SevenNet-l3i5+D3(BJ) (machine-learned potential) gives rhombohedral GaAlAsSb (R3m, #160) ([11̄00]–[112̄0] shear strain: +1.5%) an energy relative to the unstrained structure of 0.482 meV/atom and a τ_shear of 0.405 GPa. revPBE predicts that tetragonal ordered MgS₀.₅Se₀.₅ (P4̄m2, #115) (remark: without LO-TO splitting) has a highest-frequency Γ mode without LO–TO splitting of 320 1/cm. DFT (LDA) predicts that an ultrathin sheet of tin selenide (SnSe) (remark: doubtful: the k-points may have missed a band edge, or a crossing of bands) has an ionization potential of 4.5 eV. MACE-MPA-0 (machine-learned potential) gives tetragonal Ni₂TeO₆ (P4₂/mnm, #136) a bulk modulus B0 of 127 GPa. DFT (r2SCAN) predicts that skutterudite cobalt triarsenide ([001]–[110] shear strain: +4.5%) (remark: doubtful: the gap is so narrow that the bands may be crossed or inverted) has a calculated VBM–CBM gap of 0.1 eV. Measurements on unstrained CoAs3 (skutterudite, Im-3) find a band gap of 0.25 eV (approximate). LAK predicts that orthorhombic strontium calcium zinc nitride SrCa₃Zn₂N₄ (Amm2, #38) (ε_biax = +0.75% in the (001) plane) has a calculated direct gap Eg,dir of 1.310 eV. DFT-PBEsol gives Be2Zn3S4Se (R3m) (+2.4% uniaxial strain along [11-20], other dimensions held) a mean nearest-neighbor separation of 2.207 angstrom, a shortest Be–neighbor distance in the first coordination shell of 2.088 angstrom and a longest Be–neighbour distance in the first coordination sphere of 2.279 angstrom. LAK predicts that hexagonal molybdenum niobium selenide MoNbSe₄ (P6̄m2, #187) (pressurized to 6 GPa) has a calculated VBM–CBM gap of 0.0 eV. DFT-PBEsol predicts that zinc-blende cadmium telluride (F4̄3m, #216) has a bulk modulus B0 of 42 GPa. Experimentally, it has a bulk modulus of 42 GPa (cubic ZnS type, mean cation polyhedral modulus, equals crystal's by symmetry). PBE+U predicts that tetragonal gadolinium indium germanide Gd₂InGe₂ (P4/mbm, #127) has a maximum local spin moment of 6.950 Bohr magnetons. PET-OMAD-S (machine-learned potential) gives GaIn2PAs2 (P3m1) a C44 of 25.26 GPa, a ν_VRH of 0.290, an empirically estimated Vickers hardness of 4.394 GPa, a longitudinal sound velocity vl (polycrystalline) of 4.339 km/s, a transverse sound velocity vt of the polycrystalline aggregate of 2.361 km/s and a θD from elastic constants of 266.5 K. r2SCAN+rVV10 gives YIn4N5 (I4/m) a mh* (harmonic average over directions) of 0.580 m₀. GFN1-xTB (tight binding) predicts that hexagonal zirconium molybdenum sulfide ZrMoS₄ (P6̄m2, #187) (remark: doubtful: it relaxed to a cell whose proportions differ from the given one's by over 8%) has a cell volume per atom of 19 Å3/atom. rev-vdW-DF2 predicts that Sn4C3Ge (P3m1) (-2.4% biaxial strain in the (11-20) plane) has a calculated VBM–CBM gap of 0.0 eV. GW (G0W0@PBE) predicts that tetragonal yttrium niobate (YNbO₄) (P4̄m2, #115) has a calculated VBM–CBM gap of 2.8 eV. In the lab, YNbO4 (C2/c) shows an optical gap of 4.4 eV (luminescence excitation spectrum). DFT-PBEsol gives tetragonal lanthanum bismuth aluminum oxide LaBiAl₂O₆ (I4̄2m, #121) ([001] axis strained by -1.5%, remaining dimensions unchanged) an average electron effective mass of 0.29 m₀. SevenNet-0 (machine-learned potential) predicts that orthorhombic zirconium niobium oxide ZrNb₃O₈ (Pmm2, #25) has a formation energy per atom of -2.5 eV atom⁻¹. DFT-PBE predicts that a sheet of SnZnO2 has a calculated VBM–CBM gap of 1.1 eV. DFT (LDA) predicts that cubic zinc cadmium gallium oxide ZnCdGa₄O₈ (F4̄3m, #216) has a calculated VBM–CBM gap of 2.0 eV. DFT (r2SCAN) predicts that VRuSi (F-43m) has a cell volume per atom of 15 Å3/atom. SevenNet-l3i5 (machine-learned potential) predicts that hcp Au (P63/mmc) has a cell volume per atom of 18 Å3/atom. Experimentally, it has a volume of 17.77 Å³/atom (diffraction). SCAN gives VHf (Pm-3m) (remark: not the ground state) a density of states within about 0.2 eV of the Fermi energy of 0.537 states/eV per atom, a ⟨vF⟩ of 4.814 10⁵ m/s, a spin polarization near EF of -55.01 % and a maximum local spin moment of 1.968 Bohr magnetons. DFT-PBE predicts that monoclinic Sn₃Ge₄Te₇ (C2/m, #12) (ε_biax = -1.5% in the (010) plane) has an energy relative to the unstrained structure of 4.365 meV/atom and an avg. in-plane stress (+ = tension) of -1.571 GPa. DFT-PBEsol gives trigonal GeTiO₄ (P312, #149) (keeping the GeSiO₄ lattice) an average electron effective mass of 2.18 m₀.